DFT results

Compound & Symmetry & System & Theory & Remark & Result & lab value \\
\hline
MgZn3S4 & Cm & - & RS-DDH & - & calculated largest energy gap near the Fermi level 3.937 eV; calculated HOMO-LUMO energy gap ΔE_HL 3.937 eV & Zn0.75Mg0.25S (alloy, P63mc): band gap 3.95 eV (film, 300 K, optical transmission) \\
Ca-Mg-In compound Ca₃MgIn₁₂ & P4/mmm & neutral Ca monovacancy (VCa) (site 1 of 2), 32-atom cell, from the pure elements & r2SCAN-L & doubtful: it includes the strain energy of another functional's geometry & defect formation energy 1.69 eV & - \\